cubic Ta6NiZn [Pm-3], Cd at the Zn position, 1 of 4 replaced / PET-OMAD-S (machine-learned potential) / substitution energy: 0.82 eV
ZrAl3, (100)-oriented film, ≈8-Å-thick layer / r²SCAN+rVV10 / work function: 4.31 eV
orthorhombic Pd2GeSi [Pmc21] / MACE-MPA-0 (machine-learned potential) / bulk modulus: 123 GPa
tetragonal MgCdO2 [P4/mmm] / GGA-PBEsol / shear modulus (Hill average): 71.84 GPa / Young's modulus (Hill average): 184.4 GPa / energy of mixing from CdO and MgO in the Fm-3m structure: 120.7 meV/atom / Poisson's ratio (Hill average): 0.284 / longitudinal speed of sound in a polycrystal: 6.289 km/s / transverse speed of sound in a polycrystal: 3.456 km/s
InGaAs2 [R3m], neutral As vacancy (next to 4 In), 32-atom cell / GGA-PBE / mean outward shift of the defect site's first shell of neighbours: -0.207 Å / largest shift of a host atom: 0.528 Å
A-type Sc2O3, (0001)-oriented surface, 11.1-Å-thick slab / GGA-PBE / electron affinity: 3.02 eV
Sb4S3Te3, 2D form / HSE06 (remark: doubtful) / ionization energy: 6.04 eV
alpha-WSi2, neutral Si antisite on the W site, 27-site supercell, μ_W at the W-rich limit / r²SCAN (remark: doubtful: it includes the strain energy of another functional's geometry) / formation energy: 5.76 eV
tetragonal MnAu2 [I4/mmm], (001)-oriented surface, 17.2-Å-thick slab / GGA-PBEsol / density of states within about 0.2 eV of the Fermi level: 0.452 states/eV per atom / spin polarisation near the Fermi level: -29.53 % / largest spin moment on one atom: 3.908 μB
tetragonal SrPd2As2 [I4/mmm], La at the Sr position, 1 of 5 replaced / GGA-PBEsol / density of states within about 0.4 eV of the Fermi level: 0.406 states/eV per atom
B2 CoAl [Pm-3m] / PET-OMat-S (machine-learned potential) / longitudinal speed of sound in a polycrystal: 7.117 km/s / transverse speed of sound in a polycrystal: 4.067 km/s / elastic Debye temperature: 594.5 K; vs measured: Debye temperature = 630 K (calorimetric, adiabatic low-temperature calorimetry)
Nb3V3Ga2 [R32] / GGA-PBE / density of states within about 0.4 eV of the Fermi level: 1.399 states/eV per atom / spin polarisation near the Fermi level: -2.57 % / largest spin moment on one atom: 0.221 μB / energy of mixing from V3Ga and Nb3Ga in the Pm-3n structure: 30.87 meV/atom
cubic AuIn2 [Fm-3m], (111)-oriented surface, 11.3-Å-thick slab / GGA-PBEsol / calculated band gap: 0.00 eV; vs measured: bulk AuIn2 (Fm-3m): band gap = 0 eV (a metal, no gap)
monoclinic CaMgH4 [P21/m], neutral Ca antisite on the Mg site, 24-atom host supercell, chemical potentials taken from the elemental phases / r²SCAN (remark: doubtful: it includes the strain energy of another functional's geometry) / formation energy: -1.02 eV
WMoC [P21/c] / GGA-PBEsol / calculated band gap: 0.00 eV
In3GaSe3S [P3m1], Hg substituting for Ga, 1 in 4 / PBE+D3(BJ) / lattice constant a: 3.960 Å / lattice constant c: 16.31 Å / mean distance from the doped site to its 4 nearest neighbours: 2.704 Å / change in volume per atom: 0.513 %
orthorhombic Sb2Se3 [Pnma], 2D form, 1-layer / RPBE+D3 / ionization energy: 4.87 eV; vs measured: Sb2Se3 (orthorhombic, Pbnm setting, Pnma): ionisation energy = 5.13 eV ((100) face, XPS valence band edge and secondary electron cut-off)
cubic Pb4SeS3 [Pm-3m], neutral Se vacancy, periodic cell with 32 atoms / LDA / calculated gap between filled and empty levels: 0.000 eV
trigonal Ti2NCl [P-3m1] / GGA-PBEsol / formation energy: -1.42 eV per atom
beta-Ga2O3, (100)-oriented surface, 11.9-Å-thick slab / GGA-PBEsol / electron affinity: 4.88 eV; vs measured: electron affinity = 4 eV (single crystal, (100) face, photoemission spectroscopy)
gamma-MoC [P-6m2], (11-20) surface, 10.1 Å film / r²SCAN / calculated band gap: 0.00 eV; vs measured: bulk MoC (phase not stated): band gap = 0 eV (a metal, no gap)
GaS, Zn at the Ga position in a sheet, 1 of 18 replaced / GGA-PBEsol / lattice constant a: 3.603 Å / height between the outermost atoms: 4.680 Å / mean distance from the doped site to its 4 nearest neighbours: 2.354 Å / change in area per atom: 0.855 %
tetragonal LaRu2P2 [I4/mmm], (101)-oriented surface, 7.5-Å-thick slab / GGA-PBE (remark: doubtful: it includes the strain energy of another functional's geometry) / surface energy: 1.47 J/m²
RuGeS [Pmn21], (100) surface, 4.5 Å film / r²SCAN / work function: 4.55 eV
tetragonal LaCu2Ge2 [I4/mmm], (100)-oriented surface, 4.2-Å-thick slab / r²SCAN (remark: doubtful: it includes the strain energy of another functional's geometry) / surface energy: 1.34 J/m²
trigonal Si3C [P3m1], (11-20)-oriented surface, 3.4-Å-thick slab / GGA-PBE / ionization energy: 4.60 eV
MgSiN2, (110)-oriented film, around 10 Å in thickness, indices relative to the ordered structure's axes, outermost Mg exchanged for Be / LDA / electron affinity: 3.89 eV
CaRuO3 [Pnma], (100) surface, 5.5 Å film / GGA-PBEsol / density of states within about 0.2 eV of the Fermi level: 0.651 states/eV per atom
Ge2BiSbTe5 [Cm], (010) surface, 12.1 Å film / GGA-PBE / electron affinity: 4.07 eV
HfTiGe2Si2 [F222], Sn substituting for Si, 25% Sn / GGA-PBE / lattice constant a: 5.151 Å / lattice constant b: 8.817 Å / lattice constant c: 9.015 Å / mean distance from the doped site to its 10 nearest neighbours: 2.928 Å / change in volume per atom: 5.564 %
rhombohedral VGe2Sb [R3m], (11-20)-oriented surface, 5.5-Å-thick slab / GGA-PBEsol / density of states within about 0.2 eV of the Fermi level: 0.505 states/eV per atom
trigonal PtSSe [P3m1] / PBE+D3(BJ) / lattice constant a: 3.640 Å / lattice constant c: 10.31 Å